First-principles data

With r2SCAN+rVV10 with HSE06 band edges, we obtain for the 2D heterostructure PtSSe/HfSe2 a CBO (top layer − the bottom layer) of 0.828 eV.
With r2SCAN+rVV10, we obtain for cubic LiZn(111)/cubic MgS(100) a shortest nearest-neighbour distance across the interface of 2.35 Å and an interface dipole barrier of 0.01 eV.
Calculations on cubic GaP(110)/tetragonal BaSrTi2O6(100) [perovskite (110)] with r2SCAN+rVV10 yield a work of separation of 0.67 J/m², a shortest nearest-neighbour distance across the interface of 1.62 Å and an interface dipole barrier of 0.17 eV.
Calculations on P-4m2 AlInP2(100) [zincblende (110)] on P-4m2 AlGaAs2(100) [zincblende (110)] with hybrid DFT (HSE06) (remark: not checked against measurements) yield a VBO (film − the substrate) of -0.39 eV and a CBO (film − the substrate) of 0.03 eV.
Calculations on Li3PO4(010) (lithiophosphate structure) with a Cu(111) overlayer with r2SCAN+rVV10 yield an interfacial separation of 2.39 Å.
With hybrid DFT (HSE06), we obtain for F-43m BeTe(110) on F-43m InP(110) (remark: this method missed its lab check) a CBO (film − the substrate) of 1.13 eV.
With r2SCAN+rVV10 with dielectric-dependent hybrid r2SCAN band edges, we obtain for tetragonal InGaP2(100) [zincblende (110)] with a cubic InP(110) overlayer, coincidence cell 3 (remark: this method missed its lab check) a VBO (film − the substrate) of -0.05 eV and a CBO (film − the substrate) of -0.41 eV.
With DFT (r2SCAN), we obtain for PtSi/ZnS(110) an energy per unit interface area of 0.97 J/m².
Calculations on α-CaF2(110)/rutile-type RuO2(100) with r2SCAN+rVV10 (remark: an idealized interface; this method failed its lab check) yield a frozen-ion inverse interfacial capacitance of 8.0 m²/F and a ΔEOT in the optical (ion-clamped) limit of 2.8 Å.
Experiment gives SrTiO3 (Pm-3m) a band gap of 3.2 eV (powder, photoelectrochemical photocurrent spectrum). Calculations on SrTiO3 (Pm-3m) with dielectric-dependent hybrid r2SCAN yield a calculated E_CBM − E_VBM with spin-orbit coupling of 3.74 eV.
Calculations on trigonal CaCd2As2(10-11)/tetragonal Ba2ZrO4(001) with r2SCAN+rVV10 yield a work of separation of 0.88 J/m², a shortest nearest-neighbour distance across the interface of 2.31 Å and an interface dipole barrier of 2.92 eV.
With a dielectric-dependent hybrid + spin-orbit coupling, we obtain for the AgNbO3/SrHf0.75Ti0.25O3 heterojunction grown on SrHf0.75Ti0.25O3(001) a VBO (first layer − the second layer) of 1.104 eV, a calculated band gap E_g of the first layer of 2.204 eV and a calculated band gap E_g of the second layer of 4.862 eV.
With DFT (r2SCAN), we obtain for Pt2Si on H-terminated diamond(111) an energy per unit interface area of 0.21 J/m².
Calculations on Si0.6Nb0.4O2.2 on GaN with dielectric-dependent PBE0 (remark: a learned potential made the glass) yield a calculated gate dielectric bandgap of 6.666 eV.
Calculations on R-3c RhF3(10-14) on P21/c La2SiO5(10-1) with r2SCAN+rVV10 with HSE06 band edges yield a VBO (film − the substrate) of 0.33 eV and a CBO (film − the substrate) of -2.71 eV.
Calculations on cubic NiMnSb(111)/rhombohedral TlBiS2(0001) with r2SCAN+rVV10 (remark: this method failed a lab check: work of separation) yield a work of separation of 1.56 J/m².
With r2SCAN+rVV10 with HSE06 band edges, we obtain for orthorhombic AlInN2(100) [wurtzite (11-20)] with a cubic InP(110) overlayer a VBO (film − the substrate) of 0.91 eV and a CBO (film − the substrate) of -0.23 eV.
With r2SCAN+rVV10, we obtain for hexagonal WS2(0001)/tetragonal InGaP2(112) [zincblende (110)] a work of separation of 0.26 J/m², a shortest nearest-neighbour distance across the interface of 3.35 Å and an interface dipole barrier of -0.03 eV.
Calculations on olivine-type BeAl2O4(010) with a cubic BaS(100) overlayer with r2SCAN+rVV10 with HSE06 band edges yield a VBO (film − the substrate) of 2.69 eV and a CBO (film − the substrate) of -2.65 eV.
Calculations on C in place of Ge or Si at the interface of PtSi(110) on Si0.5Ge0.5(111) (1.25×10¹⁴ per cm²) with hybrid DFT (HSE06) (remark: another sort of site lies lower; the Fermi level reaches a band edge; an idealized interface; the same calculation in r2SCAN failed its lab check) yield a Φ_Bn of 0.98 eV and a Schottky barrier height to p-type material, φ_Bp of -0.06 eV.
With r2SCAN+rVV10 with HSE06 band edges, we obtain for P31c Si3N4(10-10) on Fd-3m La2Hf2O7(110) a VBO (film − the substrate) of 0.84 eV and a CBO (film − the substrate) of 1.08 eV.
Calculations on VCoSi on ZnO(000-1) with DFT (r2SCAN) yield an energy per unit interface area of 0.34 J/m².
With r2SCAN+rVV10, we obtain for P4/n SrBr2(110) on R-3m CdCN2(01-12) a work of separation of 0.47 J/m², a shortest nearest-neighbour distance across the interface of 2.55 Å and an interface dipole barrier of -0.64 eV.
Calculations on cubic CdS(110) with a tetragonal GeO2(110) overlayer with r2SCAN+rVV10 with HSE06 band edges yield a VBO (film − the substrate) of -2.24 eV and a CBO (film − the substrate) of -0.60 eV.